Calculated properties

Ca2ZnCdP2 (P2/m), 2 + 2 superlattice
functional: HSE06
onset of strong absorption (10 per μm): 2.421 eV
reflectance at 589 nm: 33.21 %
refractive index at 589 nm: 3.716
extinction coefficient at 589 nm: 0.121
refractive index at 193 nm: 1.127
extinction coefficient at 193 nm: 1.958

Y2BiO2 (I4/mmm)
functional: r²SCAN
lattice constant a: 3.869 Å
lattice constant c: 13.48 Å
density: 6.892 g/cm³
mean distance to the nearest neighbour: 2.491 Å
mean distance from Y to its 4 nearest neighbours: 2.225 Å
measured: a = 3.873 Å (powder)

orthorhombic VPdAu (Pmmn), 2/2 SL
functional: PBEsol
density: 13.38 g/cm³
mean distance to the nearest neighbour: 2.672 Å
lattice constant a: 2.775 Å
lattice constant b: 8.257 Å
lattice constant c: 7.676 Å
mean distance from Pd to its 12 nearest neighbours: 2.725 Å

silicon(IV) sulfide (SiS2), two-dimensional (2D) nanosheet, untwisted bilayer, S over a subsurface S site of the other layer
functional: MS1
calculated smallest direct gap: 2.624 eV

tetragonal In2Ga2P2AsSb (P-4), 2/2 SL
functional: PBEsol
remark: doubtful: the gap is so narrow that the bands may be inverted
mean electron effective mass: 0.02 m_e

orthorhombic VWNi8 (Pmmn), 2/2 SL
functional: r²SCAN
remark: doubtful: the average over energy may be far from the value at the Fermi level itself, and can even change the other way
density of states within about 0.4 eV of the Fermi level: 1.333 states/eV per atom

hexagonal MgAuB4 (P6/mmm), 1/1 SL
functional: PET-OMat-S (machine-learned potential)
remark: doubtful: the cell is unstable against strain in DFT
elastic constant C11: 364.5 GPa
elastic constant C12: 146.3 GPa
elastic constant C13: 74.35 GPa
elastic constant C33: 217.5 GPa
elastic constant C44: -164.6 GPa

orthorhombic MoWGe4 (Cmme), 2/2 SL
functional: MS2
calculated band gap: 0.00 eV

InSb2Te4, two-dimensional (2D) nanosheet, 2L, parallel orientation, Te eclipsing Te
functional: rev-vdW-DF2
remark: doubtful
density of states within about 0.2 eV of the Fermi level: 0.532 states/eV per atom

tetragonal Hf2TaNbMn4 (P4/mmm), 1/1 SL
functional: r²SCAN
density of states within about 0.4 eV of the Fermi level: 0.720 states/eV per atom
spin polarisation near the Fermi level: -50.26 %
largest spin moment on one atom: 0.632 μB

zinc-blende HgSe (F-43m)
functional: LDA
shear modulus (Hill average): 14.86 GPa
Young's modulus (Hill average): 41.05 GPa
elastic constant C11: 67.85 GPa
elastic constant C12: 52.45 GPa
elastic constant C44: 23.03 GPa
Poisson's ratio (Hill average): 0.381
measured: shear modulus 14.8 GPa (isotropic average of measured elastic constants), C11 59.5 GPa (300 K, 10 MHz ultrasonic pulse-echo), C12 46.4 GPa (ultrasonic), C44 22 GPa (single crystal, 298 K), Poisson's ratio 0.361 (isotropic average of measured elastic constants)

HfTiCo2B6 (Amm2), 1 + 1 superlattice
functional: PBEsol
calculated band gap: 0.00 eV